First-principles data

According to r2SCAN+U, Nb3V5O20 [P1] (remark: without LO-TO splitting) has a highest-frequency Γ mode without LO–TO splitting of 1030 1/cm.
At the HSE06 level, monoclinic TaInO2F4 [P21/c] (remark: without LO-TO splitting) shows a highest-frequency Γ mode without LO–TO splitting of 991 1/cm.
According to HSE06, cubic K2Cd2S3O12 (remark: without LO-TO splitting) has a highest-frequency Γ mode without LO–TO splitting of 1238 1/cm.
Measurements on Al2O3 (corundum, R-3c) find a highest zone-centre phonon of 751 cm⁻¹ (ceramic, Raman backscattering). At the r2SCAN level, orthorhombic Al2O3 (alumina) [Cmc21] (remark: without LO-TO splitting) shows a highest-frequency Γ mode without LO–TO splitting of 1050 1/cm.
According to r2SCAN+U, monoclinic Ti6FeSbO16 [C2/m] (remark: without LO-TO splitting) has a highest-frequency Γ mode without LO–TO splitting of 805 1/cm.
Measurements on Li2O2 (P63/mmc) find a highest zone-centre phonon of 790 cm⁻¹ (powder, Raman). At the r2SCAN level, hexagonal lithium peroxide [P63/mmc] (remark: without LO-TO splitting) shows a highest-frequency Γ mode without LO–TO splitting of 824 1/cm.
According to r2SCAN+rVV10, orthorhombic FeBa2SbS5 [Pnma] (remark: without LO-TO splitting) has a highest-frequency Γ mode without LO–TO splitting of 393 1/cm.
As measured, Bi2O2(TeO3) (Aem2) has a highest zone-centre phonon of 762 cm⁻¹ (nanostructure, 20 nm, Raman). According to r2SCAN+rVV10, Bi2O2(TeO3) [C2/c] (remark: without LO-TO splitting) has a highest-frequency Γ mode without LO–TO splitting of 766 1/cm.
In experiments on SiO2 (rutile (stishovite), P42/mnm), the highest zone-centre phonon is 967 cm⁻¹ (Raman scattering). According to r2SCAN, beta-cristobalite silica [I-42d] (remark: without LO-TO splitting) has a highest-frequency Γ mode without LO–TO splitting of 1155 1/cm.
At the r2SCAN level, ZnAl3GeN5 [P21] (remark: without LO-TO splitting) shows a highest-frequency Γ mode without LO–TO splitting of 866 1/cm.
According to r2SCAN, boron oxide-II (remark: without LO-TO splitting) has a highest-frequency Γ mode without LO–TO splitting of 1256 1/cm.
At the r2SCANh level, orthorhombic Bi2O3 (bismuth oxide) [Pnma] (remark: without LO-TO splitting) shows a highest-frequency Γ mode without LO–TO splitting of 586 1/cm.
According to r2SCAN+U, tetragonal NbNiSbO6 [P-421m] (remark: without LO-TO splitting) has a highest-frequency Γ mode without LO–TO splitting of 878 1/cm.
According to r2SCAN0, monoclinic Re2Rb4O9 [C2/c] (remark: without LO-TO splitting) has a highest-frequency Γ mode without LO–TO splitting of 982 1/cm.
According to HSE06, triclinic WTi5O13 [P-1] (remark: without LO-TO splitting) has a highest-frequency Γ mode without LO–TO splitting of 1000 1/cm.
According to r2SCAN+U, orthorhombic Ta2Ti2ZnCu2O12 [Pnnn] (remark: without LO-TO splitting) has a highest-frequency Γ mode without LO–TO splitting of 835 1/cm.
At the r2SCAN+U level, monoclinic WTiO5 [P21/c] (remark: without LO-TO splitting) shows a highest-frequency Γ mode without LO–TO splitting of 967 1/cm.
According to r2SCAN, tetragonal AlMg2Li5P4 [I-42m] (remark: without LO-TO splitting) has a highest-frequency Γ mode without LO–TO splitting of 469 1/cm.
At the r2SCANh level, monoclinic W2MgO7 [P21/m] (remark: without LO-TO splitting) shows a highest-frequency Γ mode without LO–TO splitting of 1072 1/cm.
According to r2SCANh, monoclinic Au2AgNa2KSe3 [C2/m] (remark: without LO-TO splitting) has a highest-frequency Γ mode without LO–TO splitting of 244 1/cm.
At the r2SCAN level, trigonal Y2O2Te (yttrium oxytelluride) [P-3m1] (remark: without LO-TO splitting) shows a highest-frequency Γ mode without LO–TO splitting of 455 1/cm.
At the HSEsol level, Rb2Sn4TeBr8 [I4/m] (remark: without LO-TO splitting) shows a highest-frequency Γ mode without LO–TO splitting of 182 1/cm.
At the HSE06 level, KAs8O12(AsF6) [Pmmm] (remark: without LO-TO splitting) shows a highest-frequency Γ mode without LO–TO splitting of 846 1/cm.
According to r2SCANh, rhombohedral KNb3O12Se2 [R32] (remark: without LO-TO splitting) has a highest-frequency Γ mode without LO–TO splitting of 940 1/cm.
According to HSEsol, monoclinic TiZnCuCsS4 [P2] (remark: without LO-TO splitting) has a highest-frequency Γ mode without LO–TO splitting of 465 1/cm.
According to r2SCANh, trirutile zinc tantalate (remark: without LO-TO splitting) has a highest-frequency Γ mode without LO–TO splitting of 906 1/cm.
According to HSE06+D3, orthorhombic AgSi2As3 [Cmc21] (remark: without LO-TO splitting) has a highest-frequency Γ mode without LO–TO splitting of 437 1/cm.
According to r2SCAN+U, rhombohedral YFeO3 (yttrium orthoferrite) [R3c] (remark: without LO-TO splitting) has a highest-frequency Γ mode without LO–TO splitting of 658 1/cm.
According to r2SCAN+U, orthorhombic V2TiCrSr4O12 [Cmmm] (remark: without LO-TO splitting) has a highest-frequency Γ mode without LO–TO splitting of 830 1/cm.
According to r2SCAN+rVV10, rhombohedral CsSiI3 [R3m] (remark: without LO-TO splitting) has a highest-frequency Γ mode without LO–TO splitting of 228 1/cm.
At the r2SCAN+U level, Na3SrFe2(PO4)3 [C2/c] (remark: without LO-TO splitting) shows a highest-frequency Γ mode without LO–TO splitting of 1141 1/cm.
According to HSE06, Cs2Zn2(SO4)3 [P213] (remark: without LO-TO splitting) has a highest-frequency Γ mode without LO–TO splitting of 1234 1/cm.